Simulation summary

* Si6C5Sn [P3m1], at a pressure of 0.5 GPa: rev-vdW-DF2 DOS near EF (about ±0.4 eV) 0.253 states/eV per atom
* Sr5Te4Se [C2/m]: DFT-PBEsol (remark: doubtful) CBM effective mass 0.34 m_e
* Hg3Zn4Te7 [R3m], -4.5% biaxial strain in the (0001) plane, other dimensions held: DFT-PBEsol theoretical E_gap 0.00 eV
* IrIn2BiO8 [Cmmm], under biaxial strain of -1.6% in the (001) plane: vdW-DF2 net magnetic moment μ 0.13 μB/atom
* Sr2Mg2ZnHg3Si4 [P1]: DFT-r2SCAN (remark: doubtful) formation enthalpy -0.21 eV/atom
* ZrSnSe2Te2 [P2/m]: HSE06+D3(BJ) theoretical E_gap 0.00 eV
* CaZnSiGeN4 [I-4], under biaxial strain of +2% in the (001) plane: HSE06+BSE n at 589 nm including e–h interaction 2.372
* Tl2PdO2 [Immm]: DFT (LDA) (remark: doubtful: it includes the strain energy of another functional's geometry) formation enthalpy -0.60 eV/atom
* Fe3Al2Si [P-3m1]: PET-OMat-S (machine-learned potential) formation enthalpy -0.42 eV/atom
* C3H9ClPb [P21/m]: r2SCAN+D3(BJ) theoretical direct band gap 4.141 eV
* Mg2SiSe4 [Fd-3m]: optPBE-vdW formation enthalpy -0.82 eV/atom
* AuSn2Te3 [Immm]: DFT-r2SCAN DOS near EF (about ±0.2 eV) 0.379 states/eV per atom
* Ti2Cr [I4/mmm]: MACE-MPA-0 (machine-learned potential) volume 14.8 Å³ per atom
* Sc2In2P3F3 [C2]: DFT-HSE06 theoretical direct band gap 1.373 eV
* Rh6FeCuGa8 [I4/mmm]: DFT-r2SCAN net magnetic moment μ 0.11 μB/atom
* SbSeI [Pnma], +1.5% biaxial strain in the (001) plane: r2SCAN+D3(BJ) volume 32.6 Å³ per atom [observed: unstrained SbSeI (Pnma): volume 31.15 Å³/atom (diffraction)]